DFT results

rev-vdW-DF2 predicts that epsilon-molybdenum(VI) oxide has a calculated E_g^dir of 2.633 eV. In the lab, MoO3 (orthorhombic alpha-MoO3, Pnma) shows a smallest direct gap of 3.2 eV (nanostructure, diffuse reflectance spectroscopy).
HSEsol gives the (010) face of monoclinic Al₃InP₂Sb₂ [No. 8] (10.6 Å film) a calculated E_g^dir of 1.593 eV.